Computed values

Cd₂Sb₂Te₅ [P3̄m1]; PBE+D3(BJ); cell parameter a: 4.282 Å; c-axis length: 16.63 Å; calculated density: 6.957 g cm⁻³; mean nearest-neighbour distance: 2.994 Å; minimum first-shell distance around Cd: 2.990 Å; longest Cd–X distance (X = first-shell neighbor): 3.009 Å
Mn₂Co₂N [Cmmm]; GGA-PBEsol; cell parameter a: 5.640 Å; unit cell dimension b: 6.384 Å; c-axis length: 2.752 Å; calculated density: 8.101 g cm⁻³; mean nearest-neighbour distance: 1.879 Å; minimum first-shell distance around N: 1.854 Å
LaBiFe₂O₆ [R32], under biaxial strain of -0.8% in the (0001) plane; GGA-PBEsol; cell parameter a: 5.417 Å; c-axis length: 13.10 Å; calculated density: 8.312 g cm⁻³; mean nearest-neighbour distance: 2.024 Å; minimum first-shell distance around O: 1.924 Å; longest O–X distance (X = first-shell neighbor): 1.942 Å
TaAl5 [R-3c], +0.75% uniaxial strain along [0001]; GGA-PBEsol; cell parameter a: 5.000 Å; c-axis length: 26.64 Å; calculated density: 5.456 g cm⁻³; mean nearest-neighbour distance: 2.745 Å; minimum first-shell distance around Ta: 2.761 Å; longest Ta–X distance (X = first-shell neighbor): 2.888 Å
Mo₃ReTe₈ [Pmm2]; r²SCAN+rVV10; cell parameter a: 3.498 Å; unit cell dimension b: 14.27 Å; c-axis length: 6.155 Å; calculated density: 8.078 g cm⁻³; mean nearest-neighbour distance: 2.701 Å
orthorhombic nickel monogermanide, 9 GPa; GGA-PBE; cell parameter a: 5.317 Å; unit cell dimension b: 3.419 Å; c-axis length: 5.700 Å; calculated density: 8.418 g cm⁻³; mean nearest-neighbour distance: 2.323 Å; minimum first-shell distance around Ni: 2.323 Å [measured: NiGe (Pnma): a = 5.381, b = 3.428, c = 5.811 Å (on the paper's own axes)]
Ta₂WCN₂ [Amm2], ε_[010] = -1.5%, uniaxial; GGA-PBE; cell parameter a: 2.908 Å; unit cell dimension b: 9.048 Å; c-axis length: 5.222 Å; calculated density: 14.16 g cm⁻³; mean nearest-neighbour distance: 2.064 Å; minimum first-shell distance around Ta: 2.176 Å
Cd3Ga2SnO8 [Cm], -1% biaxial strain in the (100) plane; GGA-PBE; cell parameter a: 18.54 Å; unit cell dimension b: 3.366 Å; c-axis length: 5.984 Å; calculated density: 6.482 g cm⁻³; mean nearest-neighbour distance: 2.050 Å; minimum first-shell distance around Cd: 2.164 Å
ordered NiSi₀.₂₅Ge₀.₇₅ [Pm], under biaxial strain of +2% in the (001) plane; GGA-PBE; cell parameter a: 5.462 Å; unit cell dimension b: 3.512 Å; c-axis length: 5.673 Å; calculated density: 7.337 g cm⁻³; mean nearest-neighbour distance: 2.352 Å; minimum first-shell distance around Ge: 2.358 Å
ordered Cs₀.₂₅K₀.₇₅ [Fm3̄m]; GGA-PBE (remark: doubtful); cell parameter a: 10.89 Å; mean nearest-neighbour distance: 4.717 Å
Mo₅B₆ [Cmmm], under biaxial strain of +3% in the (010) plane; GGA-PBEsol; cell parameter a: 3.158 Å; unit cell dimension b: 21.80 Å; c-axis length: 3.226 Å; calculated density: 8.141 g cm⁻³; mean nearest-neighbour distance: 2.060 Å; minimum first-shell distance around Mo: 2.285 Å
ordered Al₀.₅Sc₀.₂₅In₀.₂₅N [P2/m], ε_[001] = +0.8%, uniaxial; r2SCAN meta-GGA; cell parameter a: 5.265 Å; unit cell dimension b: 3.054 Å; c-axis length: 5.376 Å; calculated density: 5.499 g cm⁻³; mean nearest-neighbour distance: 2.119 Å; minimum first-shell distance around Al: 2.068 Å
BiSbSeTe₂ [R3m], 1.5 GPa; PBE+D3(BJ); cell parameter a: 4.207 Å; c-axis length: 29.03 Å; calculated density: 7.445 g cm⁻³; mean nearest-neighbour distance: 3.000 Å; minimum first-shell distance around Sb: 2.977 Å; longest Sb–X distance (X = first-shell neighbor): 2.985 Å
Tl₂CdSnTe₄ [I4̄2m]; GGA-PBE; cell parameter a: 8.690 Å; c-axis length: 7.310 Å; calculated density: 6.919 g cm⁻³; mean nearest-neighbour distance: 3.034 Å; minimum first-shell distance around Tl: 3.644 Å; longest Tl–X distance (X = first-shell neighbor): 3.716 Å [measured: a = 8.425 Å]
ZrNbF₆ [Fm3̄m], under biaxial strain of +1% in the (111) plane; GGA-PBE; cell parameter a: 8.364 Å; calculated density: 3.386 g cm⁻³; mean nearest-neighbour distance: 2.085 Å; minimum first-shell distance around Zr: 2.084 Å; longest Zr–X distance (X = first-shell neighbor): 2.084 Å; relative change in the (111) interplanar spacing: -1.868 %
Co3NiCu [R3m], -0.8% uniaxial strain along [0001]; GGA-PBEsol; cell parameter a: 2.458 Å; c-axis length: 30.15 Å; calculated density: 9.443 g cm⁻³; mean nearest-neighbour distance: 2.421 Å; minimum first-shell distance around Cu: 2.458 Å; longest Cu–X distance (X = first-shell neighbor): 2.514 Å